Calculated properties

Calculations on CaCu2C2 (Fddd) (on the lattice of CaRu2C2) with r2SCAN yield a N(E) within ~0.2 eV of E$_F$ of 0.548 states/eV per atom.
Calculations on Ir$_7$Ga (Fm$\bar{3}$m) with PBEsol yield a N(E) within ~0.2 eV of E$_F$ of 0.813 states/eV per atom, a G$_{Hill}$ of 192.3 GPa, a VRH Young's modulus of 487.7 GPa, a C11 of 534.8 GPa, a C12 of 257.5 GPa and a C44 of 239.5 GPa.
Calculations on TiOsGa$_2$ (F$\bar{4}$3m) with LAK yield a N(E) within ~0.2 eV of E$_F$ of 0.110 states/eV per atom.
With r2SCAN+D4, we obtain for AlBNP (Pmm2) a N(E) within ~0.2 eV of E$_F$ of 0.147 states/eV per atom.
Calculations on HfZnIn (P6$_3$/mmc) with r2SCAN+SOC yield a N(E) within ~0.2 eV of E$_F$ of 0.352 states/eV per atom.
Calculations on AgCu5 (P4/mmm) (+0.75% uniaxial strain along [110]) with r2SCAN yield a N(E) within ~0.2 eV of E$_F$ of 0.289 states/eV per atom, an E(ε) − E(0) of 0.289 meV/atom and a tension-positive uniaxial stress of 0.605 GPa.
With revTPSS, we obtain for Ir2Si (P-62m) a N(E) within ~0.2 eV of E$_F$ of 0.868 states/eV per atom.
Calculations on Ca$_2$Sn$_3$ (Immm) with HISS yield a N(E) within ~0.2 eV of E$_F$ of 0.411 states/eV per atom.
With r2SCAN, we obtain for alpha-Ti (P63/mmc) a N(E) within ~0.2 eV of E$_F$ of 0.934 states/eV per atom, a mean magnitude of the group velocity on the Fermi surface of 3.111 10⁵ m/s, a Drude plasma energy ħω_p averaged over directions of 3.904 eV, an ω$_p$ (basal plane) of 3.840 eV, a ħω_p,c of 4.029 eV and a ⟨ρλ⟩ (orientational average) of 12.09 10⁻¹⁶ Ω m². In experiments on Ti (P63/mmc), the plasma energy is 2.52 eV (Drude fit by eye to infrared optical constants).
With HSE06, we obtain for YZr$_2$N$_3$ (I4/mmm) (+1% isotropic strain within the (001) plane) a N(E) within ~0.2 eV of E$_F$ of 0.205 states/eV per atom, an E(ε) − E(0) of 4.035 meV/atom and a mean in-plane normal stress in the tension-positive convention of 4.972 GPa.
With PBEsol, we obtain for SbRh$_3$ (Pm$\bar{3}$m) (using the VRh$_3$ cell parameters) a N(E) within ~0.2 eV of E$_F$ of 0.540 states/eV per atom, a mean magnitude of the group velocity on the Fermi surface of 3.571 10⁵ m/s, a Drude plasma energy ħω_p averaged over directions of 4.056 eV and a ⟨ρλ⟩ (orientational average) of 14.66 10⁻¹⁶ Ω m².
Calculations on Ba2CuO3 (Immm) (+0.75% biaxial strain in the (001) plane) with OFR2 yield a N(E) within ~0.2 eV of E$_F$ of 0.117 states/eV per atom.
With HSE06, we obtain for D03 Cu$_3$Al (-1% isotropic strain within the (111) plane) a N(E) within ~0.2 eV of E$_F$ of 0.220 states/eV per atom, a mean magnitude of the group velocity on the Fermi surface of 14.32 10⁵ m/s, an E(ε) − E(0) of 1.948 meV/atom and a mean in-plane normal stress in the tension-positive convention of -2.826 GPa.
Calculations on ZnY$_3$N (Pmmm) (using the MgY$_3$N cell parameters) with HSE06 yield a N(E) within ~0.2 eV of E$_F$ of 0.495 states/eV per atom.
With HSE06, we obtain for YCoAl$_2$ (Cmcm) (uniaxial strain ∥ [100]: +1.5%) a N(E) within ~0.2 eV of E$_F$ of 0.512 states/eV per atom, an E(ε) − E(0) of 1.534 meV/atom and a tension-positive uniaxial stress of 1.852 GPa.
Calculations on WMoGe$_4$ (C2/m) with HSE06 yield a N(E) within ~0.2 eV of E$_F$ of 0.087 states/eV per atom.
Calculations on W2IrRh (P4/mmm) with HSE06 yield a N(E) within ~0.2 eV of E$_F$ of 0.307 states/eV per atom and a mean magnitude of the group velocity on the Fermi surface of 10.20 10⁵ m/s.
Calculations on Y$_2$Ni$_2$Si (Immm) (using the Sc$_2$Ni$_2$Si cell parameters) with r2SCAN+rVV10 yield a N(E) within ~0.2 eV of E$_F$ of 0.529 states/eV per atom.
With HSE06, we obtain for Ta$_5$Cr (P$\bar{3}$m1) a N(E) within ~0.2 eV of E$_F$ of 0.787 states/eV per atom.
Calculations on Ca$_3$ZnAl$_3$Sn$_2$ (P$\bar{6}$2m) with LDA yield a N(E) within ~0.2 eV of E$_F$ of 0.371 states/eV per atom.
Calculations on LiAs$_3$ (C2/m) with rSCAN yield a N(E) within ~0.2 eV of E$_F$ of 0.320 states/eV per atom and a mean magnitude of the group velocity on the Fermi surface of 7.317 10⁵ m/s.
Calculations on Ti$_3$ZrC$_2$As$_2$ (P3m1) with TM yield a N(E) within ~0.2 eV of E$_F$ of 0.658 states/eV per atom.
Calculations on GaAl2As3 (Immm) with LDA yield a N(E) within ~0.2 eV of E$_F$ of 0.470 states/eV per atom, a G$_{Hill}$ of 30.86 GPa, a VRH Young's modulus of 82.93 GPa, a Poisson's ratio ν$_H$ in the Hill approximation of 0.344, a speed of sound (longitudinal, polycrystalline) of 4.917 km/s and a speed of sound (shear waves, polycrystal) of 2.399 km/s.
With r2SCAN+SOC, we obtain for Ca$_2$PtCu$_3$ (R$\bar{3}$m) a N(E) within ~0.2 eV of E$_F$ of 0.444 states/eV per atom.
Calculations on HfWS2Te2 (P3m1) with rVV10 yield a N(E) within ~0.2 eV of E$_F$ of 0.301 states/eV per atom.
With PBEsol, we obtain for MoV$_2$N (P4/nmm) a N(E) within ~0.2 eV of E$_F$ of 0.673 states/eV per atom, a G$_{Hill}$ of 109.5 GPa, a VRH Young's modulus of 289.5 GPa, a C11 of 452.7 GPa, a C12 of 211.9 GPa and a C13 of 168.7 GPa.
With HSE06, we obtain for MnAlSi (I4/mmm) (on the lattice of MnGaSi) a N(E) within ~0.2 eV of E$_F$ of 0.208 states/eV per atom.
Calculations on PdSnF$_6$ (R$\bar{3}$) (+0.75% isotropic strain within the (0001) plane) with r2SCAN yield a N(E) within ~0.2 eV of E$_F$ of 0.881 states/eV per atom, an E(ε) − E(0) of 0.016 meV/atom and a mean in-plane normal stress in the tension-positive convention of 0.096 GPa.
With r2SCAN, we obtain for ZnZr$_3$N$_4$ (I4/mmm) (using the MgZr$_3$N$_4$ cell parameters) a N(E) within ~0.2 eV of E$_F$ of 0.233 states/eV per atom.
With WC, we obtain for MgHf3O4 (Pm-3m) a N(E) within ~0.2 eV of E$_F$ of 0.532 states/eV per atom.
With WC, we obtain for Zr$_2$CuAs$_4$ (P$\bar{4}$m2) (+1.5% isotropic strain within the (001) plane) a N(E) within ~0.2 eV of E$_F$ of 0.254 states/eV per atom.
With LDA, we obtain for La$_2$Ge$_2$Se (R$\bar{3}$m) (+2.25% [0001]/[11$\bar{2}$0] shear strain) a N(E) within ~0.2 eV of E$_F$ of 0.385 states/eV per atom, an E(ε) − E(0) of 2.092 meV/atom and a shear component of the stress tensor of 1.211 GPa.